Simulation summary

With DFT (LDA), we obtain for Hg3As2Cl2 (P-1) an atomic volume of 27 Å³/atom. With rev-vdW-DF2, we obtain for 3R-TaS2 (+1% (0001) biaxial strain) (remark: without LO-TO splitting) a highest optical phonon frequency at Γ of 398 cm^-1. Measurements on unstrained TaS2 (2H, P63/mmc) find a highest zone-centre phonon of 404 cm⁻¹ (single crystal, 300 K, Raman spectroscopy). With DFT (LDA), we obtain for FePbF6 (R-3) a magnetization M of 0.5 Bohr magnetons per atom. Calculations on Ca3AuSn2 (P4/mmm) with DFT-PBEsol yield a ρ × λ parallel to the c axis of 29.61 10⁻¹⁶ Ω m².